crystal; symmetry; system; theory; average volume per atom [Å^3/atom]; measured
MgIrP2; R3m; at 3 GPa; DFT-PBE; 20; -
Ni7Si4; P-6m2; +0.5% biaxial strain in the (0001) plane; MACE-MPA-0 (machine-learned potential); 12; -
GaAlPAs; P3m1; -1% biaxial strain in the (0001) plane; GFN1-xTB (tight binding); 22; -
face-centered cubic Cd; -; -; PBEsol+SOC; 21; Cd (P63/mmc): volume = 21.59 Å³/atom (diffraction)
Ga3PAs2; P3m1; P3m1 order with 17% unlike pairs; GFN1-xTB (tight binding); 23; -
BaSrHfSnO6; P42/mmc; -3% biaxial strain in the (001) plane; DFT-PBEsol; 13; -
Mo2Se3Te; Imm2; +1.5% biaxial strain in the (010) plane; rev-vdW-DF2; 22; -
tetragonal perovskite PbTiO3; -; -; DFT-PBE; 14; volume = 12.68 Å³/atom (298 K, diffraction)
GeSSe; P3m1; -; rev-vdW-DF2; 22; -
Rh5B4; P63/mmc; at 15 GPa; DFT-PBEsol; 10; Rh5B4 (P63/mmc) at ambient pressure: volume = 10.72 Å³/atom (diffraction)
delta-Pd2Al3; -; -3% biaxial strain in the (11-20) plane; PET-OMat-S (machine-learned potential); 16; -
Mg2ZnSTe2; P3m1; -; DFT-PBE; 29; -